DFT results

compound	space group	system	functional	remark	result	measured
Cu3Au-type Pt₃Zn	-	(111) surface plane, 4.5 Å thin film	optB88-vdW	-	WF 5.48 eV	-
cadmium oxide (CdO)	-	film, in (001) orientation,, film thickness ~12 Å	revPBE+D3(BJ)	doubtful	density of electronic states g(E) within roughly 0.2 eV on either side of the Fermi level 0.049 states/eV per atom	-
zinc-blende ZnSe	F-43m	(110) surface, 11.8 Å film	HSE06	-	EA 3.23 eV	electron affinity 4.12 eV ((110) face, photoemission ionisation energy minus band gap)
RuS2	Pnnm	(001) surface, 19.8 Å film	PET-OMAD-S (machine-learned potential)	-	surface energy 1.60 J/m^2	-
trigonal TiMoC	P3m1	(11-20) surface plane, 7.5 Å thin film	PET-OMat-S (machine-learned potential)	-	surface energy 3.03 J/m^2	-
hcp cobalt	-	(0001) surface plane, 11.9 Å thin film	PBEsol	-	WF 5.11 eV	work function 5.1 eV (hcp, (0001) face, 300 K, photoemission)
AlGa3P4	P-43m	-	PBEsol+D3(BJ)	-	cell volume per atom 20.1 Å^3/atom	-
rhombohedral scandium aluminate (ScAlO₃)	R3c	(11-20) surface plane, 10.2 Å thin film	PBEsol	-	EA 2.87 eV	-
hexagonal MoSeTe	P6₃mc	-	rev-vdW-DF2	-	a-axis lattice constant 3.419 Å; lattice parameter c 13.48 Å	-
monoclinic VMo₂GeSi₅	Cm	(010) surface plane, 6.8 Å thin film	r²SCAN	-	magnetic moment 0.21 Bohr magnetons per atom	-
hexagonal La2O3	P-3m1	-	HSE06@PBE	-	calculated bandgap energy 5.79 eV	band gap 5.8 eV (hexagonal)
2H-tantalum disulfide	-	free-standing 2D crystal, layer number N = 1	PBE+D3(BJ)	-	density of electronic states g(E) within roughly 0.2 eV on either side of the Fermi level 0.746 states/eV per atom	-
tetragonal VNbO₄	P-42₁m	-	PW91+U	-	magnetic moment 0.33 Bohr magnetons per atom	-
trigonal HfTi₂C₃	P-3m1	-	PBE	-	cell volume per atom 11.0 Å^3/atom	-
orthorhombic indium antimonide (InSb)	Pmmn	(010) surface plane, 9.0 Å thin film	PET-OMat-S (machine-learned potential)	-	surface energy 0.30 J/m^2	-
magnesium metasilicate (MgSiO₃)	-	film, in (100) orientation,, thickness: approx. 12 Å, indexing: ordered cell, substitution: S for outermost O	PBEsol	-	average distance from each atom to its closest neighbor 1.752 Å; z_max − z_min of the atomic positions 13.24 Å; separation between a replacement atom and the closest atom in the rest of the thin film 2.078 Å	-
tetragonal Hg₂SSe	P-4m2	neutral mercury vacancy (V_{Hg}), 32-atom supercell	PBEsol	-	calculated energy gap between occupied and unoccupied states 0.000 eV	-
InMo	Pm-3m	-	r²SCAN	-	cell volume per atom 17.8 Å^3/atom	-
trigonal tin dioxide (SnO₂)	P3₁21	(0001) surface plane, 10.4 Å thin film	r²SCAN	doubtful: it includes the strain energy of another functional's geometry	surface energy 0.70 J/m^2	-
AuAgZn2	Fm-3m	-	PET-OMAD-S (machine-learned potential)	-	cell volume per atom 15.2 Å^3/atom	volume 15.60 Å³/atom (diffraction)
LaRh3B	Pm-3m	P substituting for B, 1 in 8	r2SCAN+SOC	doubtful	density of electronic states g(E) within roughly 0.4 eV on either side of the Fermi level 0.450 states/eV per atom	-
tetragonal zirconium germanate (ZrGeO₄)	I4₁/a	(001) surface plane, 5.3 Å thin film	HSE06@PBE	-	ionisation energy 8.72 eV	-
orthorhombic BaPbSn₂O₆	Pmm2	-	LAK	doubtful	m_h* (harmonic average over directions) 1.296 m_e	-
rhombohedral cadmium chloride (CdCl₂)	R-3m	free-standing 2D crystal, number of layers: 4	CHGNet 0.3.0+D3(BJ) (machine-learned potential)	-	cleaving energy 0.16 J/m^2	-
trigonal MgZnO₂	P3m1	(11-20) surface plane, 6.6 Å thin film	PBEsol	-	calculated bandgap energy 2.18 eV	MgZnO2 (alloy, P63mc): band gap 4.5 eV (film)
rhombohedral Zr₃Ta₂C₅	R-3m	-	PBE	-	calculated bandgap energy 0.00 eV	-
rhombohedral SnGeSSe	R3m	(11-20) surface plane, 4.0 Å thin film	LDA	-	EA 3.94 eV	-
monoclinic hafnium diselenide (HfSe₂)	P2₁/c	(001) surface plane, 6.5 Å thin film	PBE	-	calculated bandgap energy 1.21 eV	bulk HfSe2 (1T): band gap 1.1 eV (indirect)
orthorhombic In₂O₂ClBr	Pmm2	-	HSE06@PBE	-	calculated minimum direct band gap 3.264 eV	-
orthorhombic Pd₂GeSi	Pmn2₁	(100) surface plane, 6.9 Å thin film	PBEsol	-	WF 4.63 eV	-
trigonal Ti₂NbN₃	P-3m1	carbon on the nitrogen site (C_{N}) (next to 6 Ti), 1 out of 12	PBE	-	density of electronic states g(E) within roughly 0.4 eV on either side of the Fermi level 0.422 states/eV per atom	-
tetragonal Y₂VPO₈	I-4m2	-	PBEsol	-	average electron effective mass 1.76 m_e	-